First-principles data

Formula & Space group & System & experiment & Functional & Remark & Result \\
\hline
Bi$_2$In$_5$Cs & P3m1, No. 156 & in the unit cell of CsNa$_5$Bi$_2$ & - & r²SCAN & - & electronic density of states near the Fermi level (within about 0.2 eV) 0.591 states/eV per atom \\
Cu$_2$MgSrSi$_2$ & P$\bar{3}$m1, No. 164 & in the unit cell of SrMgPt$_2$Si$_2$ & - & r2SCAN+SOC & - & electronic density of states near the Fermi level (within about 0.2 eV) 0.408 states/eV per atom \\
ZrCoNiZn & F-43m & -0.5% uniaxial strain along [111] & - & GGA-PBEsol & - & electronic density of states near the Fermi level (within about 0.2 eV) 0.827 states/eV per atom; mean Fermi velocity ⟨v$_F$⟩ 3.148 10⁵ m/s; strain-induced change in total energy 0.195 meV atom⁻¹; σ (uniaxial, tension positive) -1.007 GPa \\
SiSn & Cm & - & - & GGA-PBEsol & - & electronic density of states near the Fermi level (within about 0.2 eV) 0.076 states/eV per atom \\
B$_3$AlN$_3$As & Cm, No. 8 & - & - & N12 & - & electronic density of states near the Fermi level (within about 0.2 eV) 0.067 states/eV per atom \\
Cu$_4$AgTa & F$\bar{4}$3m, No. 216 & - & - & vdW-DF & - & electronic density of states near the Fermi level (within about 0.2 eV) 0.376 states/eV per atom; Voigt–Reuss–Hill shear modulus 68.75 GPa; isotropic Young's modulus in the Voigt–Reuss–Hill (VRH) scheme 177.2 GPa; elastic tensor component C$_{11}$ 215.9 GPa; elastic tensor component C$_{12}$ 102.0 GPa; elastic tensor component C$_{44}$ 77.94 GPa \\
RhAlMo$_2$ & P4/mmm, No. 123 & - & - & optB88-vdW & - & electronic density of states near the Fermi level (within about 0.2 eV) 0.616 states/eV per atom; mean Fermi velocity ⟨v$_F$⟩ 3.379 10⁵ m/s \\
B2 RhMn & - & - & RhMn (tetragonal CuAu (L1_0) type, P4/mmm): ordered moment 2.3 μB (for Mn, 77 K, neutron diffraction) & vdW-DF-cx+SOC & - & electronic density of states near the Fermi level (within about 0.2 eV) 0.813 states/eV per atom; maximum local spin moment 3.418 μB; maximum on-site orbital magnetic moment (absolute value) 0.026 μB \\
AlNb & Cm, No. 8 & - & - & AM05 & - & electronic density of states near the Fermi level (within about 0.2 eV) 0.602 states/eV per atom \\
GaTiSi & Cmcm, No. 63 & - & - & r2SCAN-L & - & electronic density of states near the Fermi level (within about 0.2 eV) 0.524 states/eV per atom \\
Cu$_2$GeTe$_3$ (copper germanium telluride) & Imm2, No. 44 & +2% equibiaxial strain in (010) & - & GGA-PBEsol & - & electronic density of states near the Fermi level (within about 0.2 eV) 0.211 states/eV per atom; strain-induced change in total energy 6.792 meV atom⁻¹; average in-plane stress (tensile positive) 2.010 GPa \\
Rh$_2$Pd & Immm, No. 71 & - & - & LDA+SOC & - & electronic density of states near the Fermi level (within about 0.2 eV) 1.770 states/eV per atom \\
NiRh$_2$ZnC & P4/mmm, No. 123 & - & - & HSE & - & electronic density of states near the Fermi level (within about 0.2 eV) 0.085 states/eV per atom; Voigt–Reuss–Hill shear modulus 102.8 GPa; isotropic Young's modulus in the Voigt–Reuss–Hill (VRH) scheme 269.2 GPa; elastic tensor component C$_{11}$ 433.5 GPa; elastic tensor component C$_{12}$ 165.8 GPa; elastic tensor component C$_{13}$ 137.5 GPa \\
AlPdO$_2$ & P6$_3$/mmc, No. 194 & - & - & AM05 & - & electronic density of states near the Fermi level (within about 0.2 eV) 0.124 states/eV per atom \\
Al$_2$RhNi & R3m, No. 160 & in the unit cell of NiAgAl$_2$ & - & HSE12s+SOC & - & electronic density of states near the Fermi level (within about 0.2 eV) 0.410 states/eV per atom; mean Fermi velocity ⟨v$_F$⟩ 5.553 10⁵ m/s \\
MnTe$_2$ (manganese ditelluride) & P$\bar{3}$m1, No. 164 & in the unit cell of VTe$_2$ & unstrained MnTe2 (cubic, Pa-3): ordered moment 5 μB (for Mn, 4.2 K) & HSE & - & electronic density of states near the Fermi level (within about 0.2 eV) 0.377 states/eV per atom; degree of spin polarisation around E$_F$ 71.24 %; maximum local spin moment 3.995 μB \\
Ga$_3$Ca$_2$ & Immm, No. 71 & - & - & SOGGA & - & electronic density of states near the Fermi level (within about 0.2 eV) 0.564 states/eV per atom \\
Pt$_3$Nb & Pm$\bar{3}$m, No. 221 & +1% equibiaxial strain in (001), other strain components zero & - & HSE & - & electronic density of states near the Fermi level (within about 0.2 eV) 1.119 states/eV per atom; mean Fermi velocity ⟨v$_F$⟩ 2.808 10⁵ m/s; strain-induced change in total energy 5.402 meV atom⁻¹; average in-plane stress (tensile positive) 5.474 GPa \\
SnTaSe$_2$ & P$\bar{6}$m2, No. 187 & uniaxial strain ε = -1.5% along [1$\bar{1}$00] & - & r2SCAN+SOC & - & electronic density of states near the Fermi level (within about 0.2 eV) 0.383 states/eV per atom; mean Fermi velocity ⟨v$_F$⟩ 5.364 10⁵ m/s \\
Y2Cu2In & Immm & on the lattice of Y2Ir2In & - & HSE & - & electronic density of states near the Fermi level (within about 0.2 eV) 0.580 states/eV per atom \\
IrAl3 & P2/c & on the lattice of AgAl3 & - & HISS & doubtful: differences from other cells or methods may come from unequal k-meshes, smearings or other settings & electronic density of states near the Fermi level (within about 0.2 eV) 0.307 states/eV per atom \\
InTl$_2$Co$_4$Mn & Pmmm, No. 47 & - & - & GGA-PBEsol & doubtful & electronic density of states near the Fermi level (within about 0.2 eV) 0.873 states/eV per atom; degree of spin polarisation around E$_F$ -3.28 % \\
NbRhPtZn & I-4m2 & - & - & WC & - & electronic density of states near the Fermi level (within about 0.2 eV) 0.442 states/eV per atom; mean Fermi velocity ⟨v$_F$⟩ 3.219 10⁵ m/s \\
ZnScY$_2$ & P4mm, No. 99 & - & - & r2SCAN+SOC & - & electronic density of states near the Fermi level (within about 0.2 eV) 1.103 states/eV per atom; mean Fermi velocity ⟨v$_F$⟩ 2.095 10⁵ m/s \\
V$_4$C$_2$AsSe & P$\bar{6}$m2, No. 187 & in the unit cell of Ti$_4$C$_2$AsSe & - & HSE & - & electronic density of states near the Fermi level (within about 0.2 eV) 0.497 states/eV per atom \\
InCu$_4$Au & P3m1, No. 156 & - & - & AM05 & doubtful & electronic density of states near the Fermi level (within about 0.2 eV) 0.275 states/eV per atom \\
AlZnLu & Imma, No. 74 & - & - & GGA-PBEsol & doubtful: the average over energy may be far from the value at the Fermi level itself, and can even change the other way & electronic density of states near the Fermi level (within about 0.2 eV) 0.648 states/eV per atom \\
Ga$_5$RuY & P4/mmm, No. 123 & - & - & MS2 & - & electronic density of states near the Fermi level (within about 0.2 eV) 0.324 states/eV per atom \\
RuIrLa$_4$Ca$_4$ & I4/mmm, No. 139 & -1% equibiaxial strain in (001) & - & mBEEF & - & electronic density of states near the Fermi level (within about 0.2 eV) 0.834 states/eV per atom \\
InSrBa & F$\bar{4}$3m, No. 216 & - & - & r²SCAN & - & electronic density of states near the Fermi level (within about 0.2 eV) 1.336 states/eV per atom; mean Fermi velocity ⟨v$_F$⟩ 2.149 10⁵ m/s; isotropically averaged Drude plasma energy 2.164 eV; orientation-averaged ρλ product 28.32 10⁻¹⁶ Ω m² \\
Mo$_2$SSe$_2$Te & P3m1, No. 156 & - & - & BEEF-vdW & - & electronic density of states near the Fermi level (within about 0.2 eV) 0.431 states/eV per atom \\
FeAl (iron monoaluminide) & Imma, No. 74 & +3% equibiaxial strain in (001) & unstrained FeAl (Pm-3m): ordered moment 0 μB (for Fe) & WC & - & electronic density of states near the Fermi level (within about 0.2 eV) 0.740 states/eV per atom; mean Fermi velocity ⟨v$_F$⟩ 3.147 10⁵ m/s; degree of spin polarisation around E$_F$ -47.45 %; maximum local spin moment 2.048 μB \\